Within DFT (PBEsol), orthorhombic HfO₂ in Pca2₁ is found to have a lowest zone-center optical phonon frequency (negative if imaginary) of 123.2 cm^-1, an average lattice thermal conductivity at 300 K of 12.05 W/(m·K) and a direction-averaged lattice contribution to the thermal conductivity at 300 K with every element isotopically pure of 12.09 W/(m·K). As measured, HfO2 (phase not stated) has a thermal conductivity of 1.73 W/(m K) (ceramic).
Within DFT (r2SCAN), cubic Nb₂CaBaO₆ in Fm3̄m (under 7.5 GPa pressure) is found to have a D(E) averaged from about 0.2 eV below to about 0.2 eV above E_F of 0.231 states/eV per atom.
Within DFT (r2SCAN), rhombohedral SrLi₂Na₂P₂ in R3̄m (remark: doubtful) is found to have a hole effective mass (harmonic mean over directions) of 0.484 m0.
Within DFT (r2SCAN), triclinic HfBaSe₃ in P1̄ is found to have an E_form of -1.89 eV atom⁻¹.
orthorhombic NbHf₂TiC₄ in Pmm2 was studied in DFT (PBEsol), where its E_form equals -0.89 eV atom⁻¹.
Within DFT (PBEsol), rhombohedral ordered Ca₂Si₀.₅Ge₀.₅ in R3̄m is found to have a calculated E_gap of 0.48 eV.
Within r²SCAN+SOC, orthorhombic WMo₂Ta₆Ti₃ in Immm (remark: doubtful: it includes the strain energy of another functional's geometry) is found to have a formation energy referenced to the Immm phases of TiTa₂Mo and TiTa₂W of 0.641 meV atom⁻¹.
orthorhombic Ge₃S₂Se in Cmcm was studied in DFT (PBEsol), where its E_form equals -0.26 eV atom⁻¹.
MnPd2In in Fm-3m was studied in rMS-RPBEl, where its total magnetic moment per atom equals 1.11 Bohr magnetons per atom.
Within DFT (r2SCAN), LaTiPt2Zn in I-4m2 is found to have a lowest zone-center optical phonon frequency (negative if imaginary) of 78.00 cm^-1.
tetragonal ZnCuAgSiS₄ in I4̄ was studied in SOGGA11, where its m_e* equals 0.21 m0.
Within DFT (PBEsol), rhombohedral CuGeBiTe in R3m is found to have a single-crystal elastic constant C13 of 31.55 GPa, a single-crystal elastic constant C33 of 90.21 GPa, a single-crystal elastic constant C44 of 15.10 GPa, a Poisson's ratio from the Hill-averaged bulk and shear moduli of 0.342, a longitudinal acoustic velocity (polycrystalline average) of 3.336 km/s and a polycrystalline transverse sound velocity of 1.633 km/s.
orthorhombic CuNaSe in Cmcm was studied in r²SCAN+D3(BJ)-ATM, where its V/N equals 21.0 Å³/atom. Measurements on CuNaSe (P4/nmm) find a volume of 19.11 Å³/atom (diffraction).
monoclinic PbK₂I₄ in C2/m was studied in MACE-MPA-0 (machine-learned potential), where its E_form equals -1.26 eV atom⁻¹.
Within DFT (PBEsol), rhombohedral ordered Ge₃.₅Si₂.₅C in R3m is found to have a lowest zone-center optical phonon frequency (negative if imaginary) of 42.50 cm^-1.
Within DFT (r2SCAN), Sr2NiP in Amm2 is found to have an E_form of -0.66 eV atom⁻¹.
monoclinic GaAuMgSe₃ in Cm was studied in PET-MAD-S 1.6 (machine-learned potential), where its lowest zone-center optical phonon frequency (negative if imaginary) equals 24.77 cm^-1.
Ti2Cu3Ag in P-6m2 was studied in SCAN (remark: doubtful: it includes the strain energy of another functional's geometry), where its formation energy referenced to the P6/mmm phases of TiCu₂ and TiAg₂ equals 35.18 meV atom⁻¹.
tetragonal In₄NPAs₂ in I4̄ was studied in GFN1-xTB (tight binding), where its arithmetic mean of the Voigt and Reuss shear moduli equals 18.09 GPa, its Young's modulus E in the Hill approximation equals 49.35 GPa, its single-crystal elastic constant C11 equals 79.92 GPa, its single-crystal elastic constant C12 equals 51.92 GPa, its single-crystal elastic constant C13 equals 51.28 GPa and its single-crystal elastic constant C33 equals 74.54 GPa.
Cu3PS4 in P-43m was studied in LDA+SOC, where its D(E) averaged from about 0.2 eV below to about 0.2 eV above E_F equals 0.132 states/eV per atom.
Within GW (G0W0 from HSE06), monoclinic SnMg₃SrN₄ in Cm (+1.5% (001) biaxial strain) is found to have a calculated E_gap of 2.48 eV.
Within PET-MAD-S 1.6 (machine-learned potential), NiAs-type ScTe in P63/mmc (+1% uniaxial strain along [1-100]) is found to have a V/N of 25.9 Å³/atom.
Within DFT (PBEsol), rhombohedral RhNb₄ in R3̄m (remark: without LO-TO splitting) is found to have a highest optical phonon frequency at Γ of 233 cm^-1.
Within DFT (r2SCAN), tetragonal ordered Hf₁.₅Ti₀.₅Rh in P4mm (-2.25% (001) biaxial strain) is found to have a lattice parameter a of 3.125 Å, a c of 10.73 Å, a ρ_calc of 12.51 g/cc, a nearest-neighbor distance averaged over all atoms of 2.764 Å, a d_min(Ti–first shell) of 2.688 Å and a maximum first-shell bond length around titanium of 3.600 Å.